Computed values

formula  space group  case  theory  remark  result  observed
hexagonal CoPt₅ intermetallic  P-62m  -  r²SCAN  -  max. atomic spin moment ms 2.377 Bohr magnetons  -
rhombohedral barium lanthanum ruthenium oxide (Ba₂LaRuO₆)  R-3  +0.75% biaxial strain in the (0001) plane  r2SCAN+rVV10  not the ground state  max. atomic spin moment ms 2.089 Bohr magnetons  unstrained Ba2LaRuO6 (P-1): ordered moment 1.96 μB (powder, for Ru, neutron diffraction)
NaLi2MoF6  R-3  -1.5% uniaxial strain along [0001]  LDA  -  max. atomic spin moment ms 2.482 Bohr magnetons  -
rhombohedral vanadium gallium fluoride (VGaF₆)  R-3  +2.25% biaxial strain in the (0001) plane, other dimensions held  HSE12s  -  max. atomic spin moment ms 1.680 Bohr magnetons; energy difference ΔE with respect to the unstrained lattice 1.877 meV atom⁻¹; average of the two in-plane principal stresses (tension taken as positive) 1.058 GPa  -
hexagonal sodium vanadium chloride (NaVCl₃)  P6₃/mmc  -  GGA-PBEsol  not the ground state; doubtful: it relaxed to a cell whose proportions differ from the given one's by over 8%  max. atomic spin moment ms 1.995 Bohr magnetons  -
hexagonal cesium gadolinium oxide (CsGdO₂)  P6₃/mmc  -  r2SCAN+SOC  -  max. atomic spin moment ms 6.728 Bohr magnetons; maximum on-site orbital magnetic moment (absolute value) 0.002 Bohr magnetons  -
monoclinic strontium chromium niobium oxide (Sr₂CrNbO₆)  C2/m  at 6 GPa  TASK  not the ground state  max. atomic spin moment ms 2.771 Bohr magnetons  -
orthorhombic yttrium ruthenium oxide (YRuO₃)  Pnma  -  HSE  -  max. atomic spin moment ms 0.697 Bohr magnetons  ordered moment 0.33 μB (for Ru, 1.7 K, neutron powder diffraction)